DFT results

r2SCAN meta-GGA predicts that BeTlNaF4 (I-4) has a mass density of 4.53 g/cm^3.

r2SCAN meta-GGA gives HfNa2O3 (C2/c) a cell volume per atom of 12.2 Å³ per atom.

GW (G0W0 from r²SCAN) predicts that calcite-type ScBO3 (R-3c) has a computed energy gap of 7.61 eV.

r²SCAN+rVV10 predicts that AuLuSi (P-6m2) has a cell volume per atom of 18.8 Å³ per atom. Experiment gives AuLuSi (P-6m2) a volume of 18.79 Å³/atom (diffraction).

r2SCAN meta-GGA predicts that Sn3RhNd (I4mm) has a ΔHf of -0.61 eV per atom.

r2SCAN meta-GGA gives CdPd2Yb2 (P4/mbm) a ΔHf of -0.75 eV per atom.

r²SCAN+rVV10 predicts that La2BaO2F4 (P-3m1) has a ΔHf of -4.19 eV per atom.

r2SCAN meta-GGA predicts that YMgCu4 (F-43m) has a cell volume per atom of 15.3 Å³ per atom.

r2SCAN meta-GGA gives RbBiRh2O6 (R-3) a ΔHf of -1.19 eV per atom.

r²SCAN+rVV10 predicts that GaCaN (P4/nmm) has a cell volume per atom of 15.7 Å³ per atom. In the lab, it shows a volume of 16.05 Å³/atom (diffraction).

r2SCAN meta-GGA gives ordered Ga0.5Al0.5F3 (R-3) a weighted surface energy γ̄ (Wulff shape) of 0.99 J m⁻², a fractional area of the dominant set of symmetry-equivalent faces on the Wulff polyhedron of 36 %, a Wulff shape flatness of 1, a Wulff shape elongation of 1.01, a particle sphericity from the Wulff construction of 0.95 and a formation energy of a 5 nm nanoparticle of -3.295 eV per atom.

r²SCAN+rVV10 gives the (211) surface of ThRh (Pm-3m) a surface formation energy of 1.14 J m⁻².